Within PBE, the (100) surface of ZnAuGe2 (space group Pmn21) (4.0 Å film) is found to have a density of states within about 0.2 eV of the Fermi level of 0.480 states/eV per atom.
the monoclinic hafnia (001) surface (slab thickness = 5.2 Å) was studied in LDA, where its electron affinity equals 3.20 eV. Experimentally, HfO2 (phase not stated) has an electron affinity of 2.5 eV.
B1 yttrium bismuthide was studied in MACE-MPA-0 (machine-learned potential), where its longitudinal speed of sound in a polycrystal equals 3.455 km/s, its transverse speed of sound in a polycrystal equals 1.985 km/s and its elastic Debye temperature equals 206.8 K.
Within PBEsol, the (110) surface of zinc-blende GaAs (space group F-43m) (10.1 Å film) is found to have a surface energy of 0.69 J/m². As measured, it has a surface energy of 0.73 J/m² (single crystal, (110) face, indentation bend fracture).
Within r²SCAN+D4, the In₃GaN₄ (112̄0) surface (space group R3m, #160) (slab thickness = 8.6 Å) (remark: doubtful: it includes the strain energy of another functional's geometry) is found to have a surface energy of 1.62 J/m².
Within PBE, the Ni₂GeSi (001) surface (space group P2₁/m, #11) (slab thickness = 5.7 Å) is found to have a computed band gap of 0.00 eV.
Within PBEsol, tungsten (W) (space group Im3̄m, #229) is found to have a volume of 15.7 Å³ per atom. As measured, W (Im-3m) has a volume of 15.85 Å³/atom (298 K, diffraction).
Within rVV10, neutral Mo on the Se site (next to 3 Mo) in WMoS₂Se₂ (space group P3m1, #156) (24-atom simulation cell, -1.5% equibiaxial strain parallel to (0001)) is found to have a net spin moment of the cell of 2 μB and a largest spin moment on one atom of 1.521 μB.
As on the Sb site in La₂Sb (space group I4/mmm, #139) (1 of 10 replaced) was studied in r2SCAN, where its lattice constant a equals 4.633 Å, its lattice constant c equals 18.23 Å, its mean distance from the doped site to its 9 nearest neighbours equals 3.294 Å and its change in volume per atom equals -1.296 %.
Cu₂NiSn (space group Cmcm, #63) was studied in BLYP, where its density of states within about 0.2 eV of the Fermi level equals 0.460 states/eV per atom.
Within PBE, a neutral Ga vacancy (site 2 of 3) in Ga3AlAs4 (space group P3m1) (32-atom cell) is found to have a mean outward shift of the defect site's first shell of neighbours of -0.177 Å and a largest shift of a host atom of 0.190 Å.
Within PBE+D3(BJ), a 2D sheet of monoclinic indium monoselenide (3-layer stack) is found to have a mean distance to the nearest neighbour of 2.690 Å, a height between the outermost atoms of 12.19 Å and a mean spacing of the layers of 4.466 Å.
Within LAK, the Al₃PSb₂ (100) surface (space group Imm2, #44) (slab thickness = 10.5 Å) (remark: doubtful: it includes the strain energy of another functional's geometry) is found to have a surface energy of 0.71 J/m².
the CoNiSi₂ (110) surface (space group Pmm2, #25) (slab thickness = 8.6 Å) was studied in LDA, where its density of states within about 0.2 eV of the Fermi level equals 0.545 states/eV per atom and its largest spin moment on one atom equals 0.000 μB.
Within PBE, the L12 AuCu₃ (111) surface (slab thickness = 8.6 Å) (remark: doubtful: it includes the strain energy of another functional's geometry) is found to have a surface energy of 1.30 J/m².
Ga on the Zn site (site 5 of 5) in HgZn₅S₅Te (space group P3m1, #156) (1 of 15 replaced) was studied in PBE, where its net spin moment of the cell equals 0.928 μB and its largest spin moment on one atom equals 0.242 μB.
AlGa3As3P (space group R3m) was studied in r²SCAN+D3(BJ), where its computed band gap equals 1.62 eV.
A neutral Te monovacancy in Zr₂S₃Te (space group P3m1, #156) (periodic cell with 24 atoms) was studied in r²SCAN+D3(BJ)-ATM+SOC, where its density of states within about 0.4 eV of the Fermi level equals 0.443 states/eV per atom.
Within SevenNet-l3i5 (machine-learned potential), the (100) surface of tetragonal SrTiO3 (space group I4/mcm) (8.2 Å film) is found to have a surface energy of 0.98 J/m².
A neutral Mg monovacancy in rutile magnesium fluoride (periodic cell with 24 atoms) was studied in r²SCAN+rVV10, where its net spin moment of the cell equals 2 μB.
Within PBE, the (110) surface of tetragonal SiS2 (space group I-42d) (11.4 Å film) is found to have an ionization potential of 6.72 eV.
A (0001) slab of niobium disilicide (NbSi₂) (ca. 13 Å thick) was studied in SCAN, where its work function equals 4.12 eV.
The (001) surface of tetragonal WSi2 (space group I4/mmm) (11.8 Å film) was studied in r2SCAN, where its work function equals 4.61 eV. In the lab, WSi2 (I4/mmm) shows a work function of 4.7 eV (300 K).
Within HSE06@PBE, the cubic aluminum nitride (110) surface (space group F4̄3m, #216) (slab thickness = 4.6 Å) is found to have an electron affinity of 3.20 eV. Measurements on AlN (wurtzite, P63mc) find an electron affinity of 1.9 eV (298 K).
A 2D sheet of WMo₃SSe₇ (space group Cm, #8) (2-layer stack) was studied in HSE06@PBE, where its computed smallest direct gap equals 1.936 eV.
Within rev-vdW-DF2, a neutral Mo monovacancy in MoSeTe (space group P6₃mc, #186) (relative to the pure elements, supercell of 24 atoms) is found to have a formation energy of 3.68 eV.
Within PBEsol, the Fe₂PtPd (110) surface (space group Pmmm, #47) (slab thickness = 6.5 Å) is found to have a work function of 5.01 eV.
the delta-AuSn (112̄0) surface (slab thickness = 6.5 Å) was studied in LDA, where its density of states within about 0.4 eV of the Fermi level equals 0.586 states/eV per atom.
Within PBEsol, Hf₃TaC₄ (space group P4̄3m, #215) is found to have a volume of 15.1 Å³ per atom.
Within PET-MAD-S 1.6 (machine-learned potential), Mg3ZnCd2S3Se3 (space group Cm) is found to have a formation energy of -1.19 eV per atom.
Within PBE, Cu on the Ag site (next to 12 Ag) in LiAg₇ (space group Fm3̄m, #225) (1 of 28 replaced) is found to have a density of states within about 0.4 eV of the Fermi level of 0.282 states/eV per atom.
the diamond-cubic germanium (111) surface (H-terminated 9.8 Å slab) was studied in PBE+D3, where its surface energy relative to the bulk and H2 molecules equals 0.408 J/m².